Crystal & Symmetry & System & Theory & Remark & Result & lab value \\
\hline
In2Ga2SnO8 & C2/m & neutral missing oxygen atom (next to 1 In and 2 Sn), 39-atom host supercell & HSE06 & - & calculated widest band gap in the vicinity of the Fermi level 2.673 eV; calculated HOMO-LUMO gap 2.673 eV & - \\
KNaPdSe2 & Cmc21 & Ag substituting for Pd, 1 in 6 & HSE06 & doubtful & calculated widest band gap in the vicinity of the Fermi level 0.830 eV & - \\
B1 InN & - & - & B3LYP & - & calculated widest band gap in the vicinity of the Fermi level 1.350 eV; calculated HOMO-LUMO gap 1.350 eV & InN (P63mc): band gap 0.7 eV (approximate) \\
Li3Tl2Br5 & C2/m & neutral missing bromine atom (site 3 of 3), 30-atom host supercell & r²SCAN & - & calculated widest band gap in the vicinity of the Fermi level 2.410 eV; calculated HOMO-LUMO gap 0.424 eV & - \\
ordered AlP0.5As0.5 & R3 & - & HSE06 & - & calculated widest band gap in the vicinity of the Fermi level 1.395 eV; calculated HOMO-LUMO gap 1.395 eV & - \\
Ba3In2O6 & I4/mmm & substitutional thallium on the indium site, sublattice concentration 1/6 & PBEsol & - & calculated widest band gap in the vicinity of the Fermi level 0.494 eV; calculated HOMO-LUMO gap 0.494 eV & undoped Ba3In2O6 (tetragonal, I4/mmm): band gap 2.8 eV (powder) \\
Sc2In2Al3N7 & R-3m & - & r²SCAN & - & calculated widest band gap in the vicinity of the Fermi level 1.796 eV; calculated HOMO-LUMO gap 1.796 eV & - \\
GeSi5 & Pmm2 & substitutional gallium on the silicon site (site 1 of 7), sublattice concentration 1/40 & HSE06 & - & calculated widest band gap in the vicinity of the Fermi level 0.866 eV; calculated HOMO-LUMO gap 0.000 eV & - \\
Pb3Bi2S6 & C2/m & - & r²SCAN & - & calculated widest band gap in the vicinity of the Fermi level 0.875 eV; calculated HOMO-LUMO gap 0.875 eV & - \\
ordered CdS0.25Se0.25Te0.5 & I-42m & substitutional chlorine on the selenium site, sublattice concentration 1/4 & LDA & - & calculated widest band gap in the vicinity of the Fermi level 0.274 eV; calculated HOMO-LUMO gap 0.000 eV & - \\
AgPd2AuO4 & P2/m & - & LC-ωPBE+SOC & doubtful & calculated widest band gap in the vicinity of the Fermi level 5.262 eV; calculated HOMO-LUMO gap 5.262 eV & - \\
YMnGeO5 & P-1 & - & HSE06 & - & calculated widest band gap in the vicinity of the Fermi level 3.260 eV; calculated HOMO-LUMO gap 3.260 eV; max. atomic spin moment ms 3.436 μ_B & - \\
chalcopyrite CdSnP2 & I-42d & substitutional magnesium on the tin site, sublattice concentration 1/8 & HSE06 & - & calculated widest band gap in the vicinity of the Fermi level 1.183 eV; calculated HOMO-LUMO gap 0.000 eV & undoped CdSnP2 (chalcopyrite, I-42d): band gap 1.17 eV (298 K, direct) \\
ordered Ga0.75Al0.25Se & P63mc & - & r2SCAN+D3(BJ)-ATM & - & calculated widest band gap in the vicinity of the Fermi level 1.494 eV; calculated HOMO-LUMO gap 1.494 eV & - \\
Ag2HfCl6 & - & neutral missing silver atom in a sheet, 36-atom host supercell & BEEF-vdW & - & calculated widest band gap in the vicinity of the Fermi level 2.859 eV; calculated HOMO-LUMO gap 0.000 eV & - \\
Cu2CdSnSe3Te & Cm & substitutional nickel on the copper site, with 25% nickel & TASK & - & calculated widest band gap in the vicinity of the Fermi level 0.806 eV; calculated HOMO-LUMO gap 0.000 eV & - \\
3R-CuAlO2 & - & substitutional bismuth on the copper site, sublattice concentration 1/13 & HSE06 & - & calculated widest band gap in the vicinity of the Fermi level 1.146 eV; calculated HOMO-LUMO gap 1.146 eV; total spin moment per cell 2 μ_B & - \\
K4Na2AsBi & P-6m2 & - & r2SCAN0 & - & calculated widest band gap in the vicinity of the Fermi level 1.347 eV; calculated HOMO-LUMO gap 1.347 eV & - \\
H2MnSeO5 & C2/c & neutral Mn vacancy, 36-atom cell & HSE06 & not the ground state; doubtful & calculated widest band gap in the vicinity of the Fermi level 1.481 eV & - \\
Sc15SnO24 & C2 & - & MGGAC & - & calculated widest band gap in the vicinity of the Fermi level 3.726 eV; calculated HOMO-LUMO gap 0.463 eV & - \\
Na2PdS2 & Cmc21 & - & HSE06 & - & calculated widest band gap in the vicinity of the Fermi level 2.047 eV; calculated HOMO-LUMO gap 2.047 eV & - \\
Cu2MoSe4 & I-42m & neutral Mo vacancy, 35-atom cell & LDA & - & calculated widest band gap in the vicinity of the Fermi level 0.437 eV; calculated HOMO-LUMO gap 0.000 eV & - \\
ZrS3 & P21/m & substitutional vanadium on the zirconium site, sublattice concentration 1/8 & DD-RSH-CAM & doubtful: the k-points may have missed a band edge, or a crossing of bands & calculated widest band gap in the vicinity of the Fermi level 2.207 eV; calculated HOMO-LUMO gap 2.207 eV & undoped ZrS3 (ZrSe3 type, P21/m): optical gap 2.2 eV (optical absorption) \\
ordered Mg0.125Zn0.875S0.625Te0.375 & Cm & - & M06-SX & - & calculated widest band gap in the vicinity of the Fermi level 2.053 eV; calculated HOMO-LUMO gap 2.053 eV & - \\